DFT-PBEsol gives the uranium iron boride UFe3B2 (space group No. 191) ((0001)-plane biaxial strain: +4.5%) an average volume per atom of 10.9 Å³/atom. In the lab, unstrained UFe3B2 (P6/mmm) shows a volume of 11.04 Å³/atom (diffraction).
DFT-HSE06 predicts that Cr3Pb2As2O2 (space group No. 119) ((001)-plane biaxial strain: -1%) (remark: doubtful) has a theoretical band gap of 0.00 eV.
BLYP gives Ba2La2S5 (space group Ima2) an electron effective mass of 0.67 mₑ.
PBEsol+DMFT gives Sc2Ni2Zn (space group Immm) (at 6 GPa) a largest long-lived d-shell local moment in the paramagnetic state of 0.000 Bohr magnetons, a highest instantaneous on-site magnetic moment of the d electrons of 0.984 Bohr magnetons and a mass enhancement factor of 1.072.
EAM (force field) gives TaCo3 (space group I4/mmm) an average volume per atom of 12.4 Å³/atom. Experiment gives TaCo3 (Pm-3m) a volume of 12.36 Å³/atom (diffraction).
BEEF-vdW predicts that the vanadium zirconium sulfide VZrS4 (space group No. 82) (remark: doubtful: it includes the strain energy of another functional's geometry) has a heat of formation of -0.99 eV/atom.
rMS-RPBEl predicts that intermetallic Rh4Pd5 (space group No. 139) (remark: doubtful: it includes the strain energy of another functional's geometry) has a heat of formation of 0.09 eV/atom.
rVV10 gives SrSb4O6Br2 (space group No. 139) an average volume per atom of 18.6 Å³/atom.
PBEsol+DMFT gives the lanthanum ruthenium lead silicide LaRuPbSi (space group No. 11) (under uniaxial strain of -1% in the [010] direction) a largest long-lived d-shell local moment in the paramagnetic state of 0.056 Bohr magnetons, a highest instantaneous on-site magnetic moment of the d electrons of 1.450 Bohr magnetons and a mass enhancement factor of 1.056.
DFT (LDA) predicts that the barium gold gallium germanide Ba2Au4GaGe3 (space group No. 115) (remark: doubtful: it includes the strain energy of another functional's geometry) has a heat of formation of -0.59 eV/atom.
rMS-RPBEl predicts that intermetallic Ti2CrMo (space group No. 123) (remark: doubtful: it includes the strain energy of another functional's geometry) has a heat of formation of 0.02 eV/atom.
r2SCAN+SOC predicts that the iridium germanide IrGe (space group No. 62) has an average volume per atom of 15.6 Å³/atom. Experiment gives IrGe (Pnma) a volume of 15.37 Å³/atom (diffraction).
DFT-PBEsol predicts that BiMg2KRbSb (space group No. 25) has an average volume per atom of 33.2 Å³/atom.
r2SCAN-L gives the gallium arsenide GaAs5 (space group No. 9) (at 6 GPa) a near-Fermi-level density of states (DOS, window half-width ≈ 0.4 eV) of 0.314 states/eV per atom.
r2SCAN+SOC predicts that intermetallic Zr4Ti2WBi (space group No. 38) has an average volume per atom of 20.8 Å³/atom.
DFT-PBEsol predicts that intermetallic TaNi3AlGa (space group No. 25) has a near-Fermi-level density of states (DOS, window half-width ≈ 0.4 eV) of 0.669 states/eV per atom and an energy relative to the Pmmm ordering of 1.209 meV/atom.
RPA@r2SCAN predicts that the aluminum sulfide Al3S4 (space group No. 12) has a heat of formation of -1.18 eV/atom.
DFT-HSE06 gives intermetallic Ir2CoNiAl4 (space group No. 99) a compression modulus of 203 GPa.
PET-MAD-S 1.6 (machine-learned potential) predicts that intermetallic HfPd2Cu (space group No. 123) has a lowest zone-center optical phonon frequency (negative if imaginary) of 105.4 1/cm.
TPSS gives CdZnSnSe4 (space group I-4) a hole effective mass (harmonic mean over directions) of 0.299 mₑ.
DFT-r2SCAN gives the gallium aluminum phosphide Ga2AlP3 (space group No. 8) (ordering with Cm symmetry, 39% of pairs unlike) a configurational energy relative to the ordered Cm structure containing 44% unlike pairs of -0.424 meV/atom.
DFT-PBEsol predicts that the thallium gallium aluminum antimonide Tl3GaAlSb5 (space group No. 44) (ε_biax = +1.6% in the (010) plane, all other strains zero) has a near-Fermi-level density of states (DOS, window half-width ≈ 0.2 eV) of 0.086 states/eV per atom, a total energy per atom referenced to zero strain of 4.815 meV/atom and a mean in-plane stress σ_∥ (positive = tensile) of 1.425 GPa.
mBEEF predicts that CdGe3Se2Te2 (space group No. 160) (remark: doubtful: it includes the strain energy of another functional's geometry) has a heat of formation of -0.11 eV/atom.
r2SCAN+D3(BJ) predicts that tin disulfide (space group No. 14) ((100)-plane biaxial strain: -1%) has an average volume per atom of 27.0 Å³/atom.